DFT results

## AlGaInAs3 in Imm2
PW91 results
computed bandgap energy: 0.28 eV

## NbLa3O7 in Cmcm, +1.2% strain applied along the [100] axis
HSE06@PBE results
computed bandgap energy: 4.83 eV
observed: unstrained NbLa3O7 (phase not stated): band gap = 3.9 eV (powder)

## AlHf4N3 in P63/mmc
GGA-PBE results
computed bandgap energy: 0.00 eV

## ordered In0.5Ga0.5N in Pmn21, under biaxial strain of -1% in the (001) plane
PBE0@PBE results
computed bandgap energy: 1.99 eV
observed: In0.5Ga0.5N (alloy, wurtzite, P63mc): band gap = 1.75 eV (film, 295 K, optical absorption)

## wurtzite SiGe in P63mc
GGA-PBEsol results
computed bandgap energy: 0.35 eV
observed: Si0.5Ge0.5 (alloy, amorphous): optical gap = 1.43 eV (film, hydrogenated a-Si,Ge:H, about 50 at.% Ge, magnetron sputtered, Tauc plot)

## α-cristobalite silica
PBE0@PBE results
computed bandgap energy: 8.20 eV
observed: SiO2 (hexagonal, P3121): band gap = 8.9 eV (direct)

## PtK2C2 in P-3m1, +5.4% shear, axes [11-20] and [1-100]
GGA-PBE results
computed bandgap energy: 0.86 eV

## tantalum carbide in P63/mmc
r2SCAN+rVV10 results
computed bandgap energy: 0.00 eV

## ordered Cs0.5K0.5Cl in R-3m, +1% biaxial (0001) strain at constant perpendicular cell length
MS2 results
computed bandgap energy: 5.51 eV

## bismuth ferrite in P4mm, under biaxial strain of -0.8% in the (001) plane
rev-vdW-DF2 results
computed bandgap energy: 0.34 eV

## Al2YLuO6 in P-3m1
GGA-PBE results
computed bandgap energy: 3.60 eV

## ScB2N3 in P3m1, lattice parameters set to AlB2N3 values
HSE results
computed bandgap energy: 2.60 eV

## InZnPt6 in P4/mmm
GGA-PBE results
computed bandgap energy: 0.00 eV

## TaSi2CGe2 in Imm2
GGA-PBEsol results
computed bandgap energy: 0.00 eV

## ordered Mg0.5Zn0.5O in P3m1, under biaxial strain of -3.6% in the (0001) plane
HSE06@PBE results
computed bandgap energy: 3.10 eV
observed: Mg0.5Zn0.5O (alloy, P63mc): band gap = 4.5 eV (film)

## zinc-blende germanium carbide, -2.25% biaxial (110) strain at constant perpendicular cell length
WC results
computed bandgap energy: 1.37 eV

## PbMgO2 in P4/nmm, -1.6% strain applied along the [001] axis
HSE06@PBE results
computed bandgap energy: 2.84 eV

## ZnPbS2 in Cm
TASK results
computed bandgap energy: 1.96 eV

## WSTe in R3m, +1% biaxial (0001) strain at constant perpendicular cell length
optB88-vdW results
computed bandgap energy: 0.53 eV

## TaOsMgZn in P4mm, at 8 GPa
GGA-PBEsol results
computed bandgap energy: 0.00 eV

## copper(II) chloride, nanosheet, uniaxial strain of -1.5% in the sheet plane, transverse to the shortest primitive vector
WC results
computed bandgap energy: 0.00 eV

## Sc4AsN3 in Cm
GGA-PBEsol results
computed bandgap energy: 0.98 eV

## Ca3Cu2FeO6 in P4/mmm, +0.5% biaxial strain in the (001) plane
GGA-PBEsol results
computed bandgap energy: 0.00 eV

## PbSrAsBr in Pmm2, lattice parameters set to SrPbAsI values
HSE06@PBE results
computed bandgap energy: 0.70 eV